DFT results

We ran r2SCAN on a sulfur-on-boron substitution (S_B) in AlB2-type TiB₂ (1 in 16) and found that its density of states within about 0.4 eV of the Fermi level is 0.264 states/eV per atom.
When Bi₄Te₄SO in P2/m is calculated with rev-vdW-DF2, the volume is 29.6 Å³ per atom.
When a neutral missing cobalt atom (V_Co) (site 2 of 3) in Co₅PdNi₆ in Cmmm (36-atom cell) is calculated with BEEF-vdW, the density of states within about 0.4 eV of the Fermi level is 1.157 states/eV per atom, the spin polarisation near the Fermi level is -71.78 %, the net spin moment of the cell is 37.36 μB and the largest spin moment on one atom is 1.844 μB.
When a sodium-on-calcium substitution (Na_Ca) in CaSn₂O₄ in Imma (12.5% Na) is calculated with r2SCAN, the calculated widest gap near the Fermi level is 1.777 eV and the calculated gap between filled and empty levels is 0.000 eV.
We ran LDA+U on a 2D sheet of UNI in P4/nmm (2 layers) and found that its electron affinity is 4.03 eV.
We ran r²SCAN-L on a tin-on-antimony substitution (Sn_Sb) (5-fold site) in Sr₂MgIr₄Sb₃ in P4̄m2 (1 in 12) and found that its density of states within about 0.4 eV of the Fermi level is 0.511 states/eV per atom.
We ran optB86b-vdW on a gallium-on-silicon substitution (Ga_Si) in Hf₅Si₃ in P6₃/mcm (1 in 12) and found that its density of states within about 0.4 eV of the Fermi level is 0.490 states/eV per atom.
When a 2D sheet of Ti₂Sn₃S₄Se₆ in Cm (1 layer) is calculated with rVV10 (remark: doubtful), the electron affinity is 5.59 eV.
When Ir substituting for Fe (next to 8 Fe) in Fe3Al in Fm-3m (1 in 24) is calculated with PBEsol, the substitution energy is 0.28 eV.
When Na2TiO3 in C2/c is calculated with HSE06, the lattice constant a is 9.929 Å, the lattice constant b is 6.470 Å, the lattice constant c is 5.525 Å, the density is 2.941 g/cm³, the mean distance to the nearest neighbour is 1.989 Å and the β of the conventional cell is 115.5 °. Experimentally, it has a = 13.021, b = 13.922, c = 9.526 Å (beta, monoclinic, powder XRD, on the paper's own axes). Experimentally, Na2TiO3 (phase not stated) has a density of 3.19 g/cm³.
When a neutral N vacancy (site 1 of 4) in Ga3AlN4 in Fmm2 (32-atom cell, from the pure elements) is calculated with r²SCAN+D3(BJ), the formation energy is 4.77 eV.
When a (110) slab of Co₄Pt₅Zn in P4/mmm (7.6 Å film) is calculated with r2SCAN, the density of states within about 0.2 eV of the Fermi level is 0.730 states/eV per atom, the spin polarisation near the Fermi level is -45.63 % and the largest spin moment on one atom is 2.265 μB.
When a (112̄0) slab of Ti₂VMoC₄ in R3m (6.0 Å film) is calculated with HSE06, the work function is 4.01 eV.
We ran HSE06 on In₅GaP₂As₄ in P3m1 and found that its calculated widest gap near the Fermi level is 0.456 eV and its calculated gap between filled and empty levels is 0.456 eV.
When the (10-10) surface of ZrCoC in P-62m (15.4 Å film) is calculated with r2SCAN, the mean distance to the nearest neighbour is 2.247 Å, the distance between the film's outermost nuclei is 14.71 Å and the shortest distance between two atoms is 2.087 Å.
When a sheet of Bi2Sb4SeTe8 in C2/m (1 layer) is calculated with rVV10, the electron affinity is 4.61 eV.
We ran r2SCAN on ScInN2 in Pmma and found that its mean electron effective mass is 0.40 electron masses.
When neutral antisite silver on the iridium sublattice (Ag_Ir) in IrCo₃Ag₃Cu in P4̄m2 (32-atom cell) is calculated with SOGGA, the density of states within about 0.4 eV of the Fermi level is 1.034 states/eV per atom, the spin polarisation near the Fermi level is -65.16 %, the net spin moment of the cell is 22.77 μB and the largest spin moment on one atom is 1.775 μB.
When Cl substituting for S in WMoSSe3 in Pmm2 (1 in 8) is calculated with r²SCAN+D3(BJ), the net spin moment of the cell is 1 μB and the largest spin moment on one atom is 0.445 μB.
We ran r²SCAN+SOC on a (100) slab of TiPtPdAu in I4̄m2 (5.9 Å film) and found that its work function is 4.69 eV.
When Pb substituting for As in Zr4C2SbAs in P-6m2 (1 in 4) is calculated with optB88-vdW, the density of states within about 0.4 eV of the Fermi level is 0.479 states/eV per atom.
When a niobium-on-titanium substitution (Nb_Ti) in Ti₃Se₄ in P6₃/m (1 in 12) is calculated with PET-OMat-S (machine-learned potential), the substitution energy is 0.90 eV.
When a (101) slab of Zr₅Mo in P4/mmm (12.7 Å film) is calculated with r²SCAN+SOC (remark: doubtful: it includes the strain energy of another functional's geometry), the surface energy is 1.89 J/m².
We ran r2SCAN on a (001) slab of Ba₂PbF₆ in Immm (6.4 Å film) and found that its ionization potential is 5.38 eV.